compound; space group; experimental value; method; remark; result
Sb₂O₃; Fd3̄m, No. 227; band gap 4.2 eV (senarmontite); HSE06; -; computed band-gap energy 4.55 eV
Ni₂SiO₄ spinel; -; -; r2SCAN+rVV10; in its own antiferromagnetic order; magnetic moment per atom 0.00 μB/atom
Na₆Si₃OS₈; P2₁/c, No. 14; -; HSE06; -; computed Eg^dir 4.63 eV
rock-salt CsH; -; formation enthalpy -54.2 kJ/mol, or -0.281 eV/atom (rock-salt, 298 K); r2SCANh; -; formation energy from the elements -0.26 eV atom⁻¹
RbY(TeO3)2; Pnma; -; PBE+D3; -; formation energy from the elements -1.93 eV atom⁻¹
spinel Ge₃N₄; -; -; PBE; -; "stiffness matrix element C33 347 GPa; stiffness matrix element C44 213 GPa; stiffness matrix element C66 213 GPa"
Mo2BC; Cmcm; -; RPBE; -; "stiffness matrix element C33 541 GPa; stiffness matrix element C44 168 GPa; stiffness matrix element C66 172 GPa"
Fe2MnSi; Fm-3m; volume 10.92 Å³/atom (diffraction); r2SCAN0; -; average volume per atom 13.3 Å³/atom
CsCl-type TlBr; -; zone-centre TO phonon 43 cm⁻¹ (infrared reflectivity oscillator fit); HSE06+D3; -; zone-center TO phonon frequency 44.3 cm^-1
K3SbS4; Cmc21; a = 10.731, b = 11.279, c = 7.709 Å (powder, 295 K, synchrotron X-ray diffraction, on the paper's own axes); r2SCAN+D4; -; "lattice parameter along the a axis 10.642 angstrom; unit-cell parameter b 11.292 angstrom; lattice constant c 7.672 angstrom"
Fe3Si; Fm-3m; -; revPBE+D3; -; bulk modulus K 225 GPa
rock-salt NaCl; Fm-3m; bulk modulus 24 GPa (300 K); r2SCAN+D3; -; bulk modulus K 30 GPa